According to Stillinger-Weber (force field), monoclinic Zn2Cd3Se3STe (Cm, no. 8) (+1% uniaxial strain along [010]) has a strain energy of 0.656 meV per atom and a longitudinal stress in uniaxial tension (+) or compression (−) of 0.808 GPa.

According to r²SCAN, monoclinic Pt5Ta (C2/m, no. 12) (+1.5% biaxial strain in the (001) plane) has a d_max from Pt to its first coordination shell of 2.934 Å and an ε_⊥ (normal to the (001) plane) of -1.675 %.

At the TASK level, rhombohedral HfSrO3 (R-3c, no. 167) shows a calculated E_gap of 5.62 eV. Experimentally, HfSrO3 (cubic perovskite, Pm-3m) has a band gap of 6.1 eV.

At the HSE level, monoclinic Pb4S2SeTe (Cm, no. 8) shows a formation energy per atom of -0.53 eV per atom.

At the vdW-DF3-opt1 level, orthorhombic V4C3 (Cmmm, no. 65) shows a formation energy per atom of -0.59 eV per atom.

According to MACE-MPA-0 (machine-learned potential), cubic AgLa2Si (Fm-3m, no. 225) has a formation energy per atom of -0.44 eV per atom.

At the r²SCAN level, cubic ZrCa6Se8 (Fm-3m, no. 225) shows a hole conductivity effective mass (directional harmonic mean) of 0.533 m₀.

According to GGA-PBEsol, monoclinic BiSb3O8 (C2, no. 5) (+1% biaxial strain in the (001) plane) (remark: without LO-TO splitting) has a highest Γ-point phonon frequency of 736 cm-1.

According to WC, CaPd2Sb (R-3m) has a DOS near E_F (about ±0.2 eV) of 0.441 states/eV per atom and a ⟨v_F⟩ of 6.277 10⁵ m/s.

At the HSE level, monoclinic Ti4Sc2O11 (C2/m, no. 12) shows an average Sc-site bond length (5 nearest neighbors) of 2.158 Å.

According to HSE, rhombohedral GeBi2SeTe3 (R3m, no. 160) (+3.6% biaxial strain in the (11-20) plane, other dimensions held) has a calculated direct gap E_g,dir of 0.338 eV.

According to r2SCANh+SOC, rhombohedral In4PAsSb2 (R3m, no. 160) (at 0.5 GPa) has a mean atomic volume of 30.5 Å³/atom.

At the PET-OMat-S (machine-learned potential) level, D022 InPd3 (+2.25% uniaxial strain along [110], other dimensions held) (remark: without LO-TO splitting) shows a highest Γ-point phonon frequency of 180 cm-1.

At the HSE level, orthorhombic ZnAu2Ni (Pmmm, no. 47) shows a frequency of the lowest Γ-point optical mode (negative values denote imaginary frequencies) of 68.69 cm-1.

According to PBEsol+D3, monoclinic Se2Cl (C2/m, no. 12) (remark: doubtful: it includes the strain energy of another functional's geometry) has a formation energy per atom of -0.18 eV per atom.

At the GGA-PBEsol level, trigonal Sc3GeTe2 (P-3m1, no. 164) (on the lattice of Y3GeTe2) shows a DOS near E_F (about ±0.2 eV) of 0.549 states/eV per atom, a direction-averaged Drude plasma frequency of 3.054 eV, an in-plane Drude plasma frequency of 3.132 eV, a c-axis Drude plasma frequency of 2.891 eV, a bulk resistivity × MFP, directional mean of 23.31 10⁻¹⁶ Ω m² and a ρλ perpendicular to the c-axis of 22.32 10⁻¹⁶ Ω m².

According to GGA-PBEsol, trigonal Zn5MgSe6 (P3m1, no. 156) has a formation energy per atom of -0.75 eV per atom.

According to AM05, CsAlSe3 (Cc) has a m_e* of 1.28 m₀.

According to rVV10, MgAuPd2 (P4/mmm) has a DOS near E_F (about ±0.2 eV) of 0.530 states/eV per atom and a ⟨v_F⟩ of 5.177 10⁵ m/s.

According to GGA-PBEsol, tetragonal Co2RhTi3 (P4/mmm, no. 123) has a formation energy per atom of -0.52 eV per atom.

At the TASK level, monoclinic SnBr2 (C2/m, no. 12) (at 2 GPa) shows a calculated E_gap of 2.57 eV. Measurements on SnBr2 (Pnma) at ambient pressure find a band gap of 3.5 eV (single crystal, 300 K, optical absorption).

At the r2SCAN+D3(BJ) level, hexagonal YFI2 (P63/mmc, no. 194) shows a frequency of the lowest Γ-point optical mode (negative values denote imaginary frequencies) of 15.16 cm-1.

According to r2SCAN+D3(BJ), CdI2-type HfS2 has a mean atomic volume of 22.2 Å³/atom.

According to SOGGA11, tetragonal BaSiN2 (I-42d, no. 122) has a mean atomic volume of 14.2 Å³/atom. Experimentally, BaSiN2 (Cmce) has a volume of 15.09 Å³/atom (150 K, diffraction).